Computed values

DFT (PBEsol) gives Cu$_{2}$O(111) [Pn-3m, #224] (9.8 Å thick film) an ionization potential of 4.86 eV. As measured, the (111) surface of Cu2O (Pn-3m) has an ionisation energy of 5.78 eV ((111) face, 90 K, 6 eV laser photoemission).
DFT (PBEsol) gives LiCaP(10-10) [P-62m, #189] (6.0 Å thick film) an ionization potential of 3.08 eV.
PBEsol+D3 gives a sheet of rhombohedral Bi2Se3 [R-3m] (3 layers) an ionization potential of 5.36 eV.
r2SCAN meta-GGA predicts that H$_{4}$NF-I(10-10) (3.8 Å thick film) has an ionization potential of 6.97 eV.
rVV10 predicts that a two-dimensional (2D) nanosheet of ordered Sn$_{0.25}$Ge$_{0.75}$S$_{0.5}$Se$_{0.5}$ [Pm, #6] (number of layers: 1) (remark: doubtful) has an ionization potential of 4.92 eV.
r2SCAN meta-GGA gives the (11-20) surface of InAlAsP [P3m1] (8.2 Å film) an ionization potential of 5.71 eV.
DFT (PBE) gives the (11-20) surface of LuCuS2 [P3m1] (7.6 Å film) an ionization potential of 4.55 eV.
HSE06@PBE predicts that a two-dimensional (2D) nanosheet of alpha-GeS (3-layer slab) has an ionization potential of 5.27 eV. When GeS (orthorhombic layered, Pnma) is measured, the ionisation energy is 5.74 eV (XPS).
DFT (PBE) gives a two-dimensional (2D) nanosheet of Al$_{2}$BN$_{3}$ an ionization potential of 5.31 eV.
HSE03 gives the (001) surface of PbCl2-type ThS2 [Pnma] (8.6 Å film) an ionization potential of 7.15 eV.
DFT-LDA gives a two-dimensional (2D) nanosheet of Sc$_{2}$SeTe$_{2}$ [R3m, #160] (3-layer slab) (remark: doubtful) an ionization potential of 5.25 eV.
DFT (PBEsol) gives a sheet of BaSnF4 [P4/nmm] (1 layer) an ionization potential of 5.61 eV.
DFT (PBEsol) gives MgZn$_{2}$Te$_{3}$(11-20) [P3m1, #156] (8.7 Å thick film) an ionization potential of 5.42 eV.
DFT (PBE) gives tetragonal rutile SnO$_{2}$(100) (12.1 Å thick film) an ionization potential of 8.00 eV. Experiment gives SnO2 (P42/mnm) an ionisation energy of 7.9 eV (valence band maximum relative to vacuum).
DFT (PBEsol) predicts that Si$_{4}$C$_{3}$Ge(010) [Cm, #8] (8.1 Å thick film) has an ionization potential of 4.92 eV.
DFT (PBEsol) predicts that a neutral Se-on-Te antisite (site 3 of 8) in a sheet of Bi5SbSeTe8 (30-atom cell) has an ionization potential of 5.32 eV.